DFT results

* Ba3SrAs (R-3m), La substituting for Ba, 1 in 21: MS0 (remark: doubtful: it includes the strain energy of another functional's geometry) substitution energy 0.26 eV
* (0001)-oriented Sr3MnN3 surface (P63/m), 13.0 Å film: DFT-PBEsol (remark: doubtful) magnetic moment 0.17 μB per atom
* ordered Ba0.5Sr0.5Te (R3m): DFT-PBEsol electron effective mass 0.47 electron masses
* CaPdSn (P31m), Ag substituting for Pd (next to 6 Ca and 3 Sn), 1 in 9: DFT-HSE06 substitution energy 1.29 eV
* BaMnFeP2 (I-4m2): MACE-MPA-0 (machine-learned potential) bulk modulus 85 GPa
* AgAuCl4, neutral vacant Cl site (VCl) (2-fold site) in a sheet, 36-atom cell: DFT-HSE06 (remark: doubtful) ionization energy 7.70 eV
* LiH3N3C3O3Cl (R3m): DFT-HSE06 computed widest gap near the Fermi level 6.406 eV, computed gap between filled and empty levels 6.406 eV
* Pt9Ge5As (Pm), close pair: DFT-r2SCAN (remark: doubtful) interaction energy of the pair (negative for attraction) 0.055 eV
* SnAs, thin (110)-oriented layer, about 12 Å thick, with Si for the outermost Sn: DFT-PBEsol mean distance to the nearest neighbour 2.657 Å, height between the outermost atoms 9.988 Å, distance from a replaced site to the nearest atom of the rest of the film 2.505 Å
* TiMoCo6 (Pmm2), neutral Co-on-Ti antisite, 32-atom cell: DFT-PBEsol mean outward shift of the defect site's first shell of neighbours -0.055 Å, largest shift of a host atom 0.075 Å
* YCuF6 (R-3), Ag substituting for Cu, 1 in 4: DFT-HSE06 computed widest gap near the Fermi level 5.202 eV, computed gap between filled and empty levels 2.890 eV, net spin moment of the cell 8 μB, largest spin moment on one atom 1.263 μB
* (11-20)-oriented LiSnBr3 surface (R3c), 14.4 Å film: DFT-HSE06 computed smallest direct gap 3.590 eV
* Zr3Ti5N8 (R-3m): MS0 density of states within about 0.4 eV of the Fermi level 0.379 states/eV per atom
* KH3Cu2S2O10 (C2/m), neutral O vacancy (site 4 of 4), 36-atom cell: DFT-PBEsol (remark: doubtful: the moment doesn't fit the electron count, so bands are partly filled on this k-mesh) net spin moment of the cell 3.754 μB, largest spin moment on one atom 0.629 μB
* Y2ZrSb3 (I4/mmm), (100) surface, 8.5 Å film: DFT-HSE06 work function 3.84 eV
* (001)-oriented NaCl-type PuSb surface, 9.2 Å film: HSEsol density of states within about 0.2 eV of the Fermi level 0.104 states/eV per atom, spin polarisation near the Fermi level 57.52 %, largest spin moment on one atom 4.866 μB
* (110)-oriented NiAuSn3 surface (P21/c), 9.2 Å film: DFT-r2SCAN mean distance to the nearest neighbour 2.629 Å, distance between the film's outermost nuclei 8.246 Å, shortest distance between two atoms 2.516 Å
* HfZrTaNbSn2 (C2): r2SCAN+D3(BJ)-ATM density of states within about 0.4 eV of the Fermi level 0.510 states/eV per atom, energy of mixing from HfZrNb2Sn2 and HfZrTa2Sn2 in the I4mm structure 0.231 meV/atom
* Ni2Ge (P63/mmc), Mn substituting for Ge, 1 in 12: PET-OMat-S (machine-learned potential) substitution energy 0.76 eV
* Zn6S3SeTe2 (Cm), neutral vacant Zn site (VZn) (site 6 of 6), 24-atom cell, from the pure elements: DFT-HSE06 (remark: doubtful: it includes the strain energy of another functional's geometry) formation energy 3.42 eV
* Mg3VRh4 (P4/mmm), neutral vacant vanadium site (Va_V), 32-atom cell, from the pure elements: N12 (remark: doubtful: it includes the strain energy of another functional's geometry) formation energy 2.27 eV
* Au4CuGa, thin (010)-oriented layer, about 11 Å thick ({001} on the underlying tetragonal axes), with Pt for the outermost Au: SOGGA density of states within about 0.2 eV of the Fermi level 0.376 states/eV per atom
* Mo2Rh5Co (Amm2): DFT-HSE06 density of states within about 0.4 eV of the Fermi level 0.470 states/eV per atom, spin polarisation near the Fermi level 6.18 %, largest spin moment on one atom 2.224 μB
* (010)-oriented Cd3O2Cl2 surface (P21/c), 10.1 Å film: SevenNet-0 (machine-learned potential) surface energy 0.42 J/m²
* (100)-oriented CaRh2Al2 surface (P4/nmm), 8.5 Å film: TASK (remark: doubtful) density of states within about 0.2 eV of the Fermi level 0.376 states/eV per atom
* ZrNb2MoN4 (P3m1): PET-MAD-S 1.6 (machine-learned potential) volume 10.8 Å³ per atom
* (001)-oriented Rh6Zn5B surface (Immm), 12.2 Å film: DFT-PBEsol work function 4.76 eV
* L21 MnPd2Sn: optPBE-vdW density of states within about 0.4 eV of the Fermi level 0.501 states/eV per atom, spin polarisation near the Fermi level -23.39 %, largest spin moment on one atom 3.860 μB; vs measured: ordered moment 4.23 μB (for Mn, magnetic and neutron diffraction study)
* (11-20)-oriented CsRbPtC2 surface (P3m1), 8.2 Å film: DFT-PBEsol surface energy 0.33 J/m²
* (100)-oriented HgZn2S3 surface (Imm2), 3.9 Å film: DFT-HSE06 ionization energy 6.56 eV
* MoTe2 (P-6m2), 2D slab, 2 layers: DFT (LDA) electron affinity 4.03 eV; vs measured: MoTe2 (P63/mmc): electron affinity 4.14 eV (film, 5.6 nm, UPS valence edge combined with the Tauc gap)
* Ti2SiN (P63/mmc), Sn atom occupying a Si lattice site (SnSi), 1 in 8: DFT-HSE06 density of states within about 0.4 eV of the Fermi level 0.345 states/eV per atom